Computed values

Compound, Symmetry, Theory, Remark, Result, measured
tetragonal ZnGa2SiAs4, #121, "r2SCAN, without spin-orbit coupling, over all directions", -, electron effective mass m* 0.15 m₀, -
orthorhombic tantalum, #51, r2SCAN, -, V/N 18.1 A^3/atom, Ta (P-421m): volume = 18.41 Å³/atom (diffraction)
monoclinic CsSbSe2, #15, r2SCAN, -, V/N 41.6 A^3/atom, CsSbSe2 (P21/c): volume = 35.65 Å³/atom (diffraction)
CuMn2AlO6, C2/m, r2SCAN+U, the magnetic order is undecided, net magnetic moment μ 0.60 μ_B/atom, -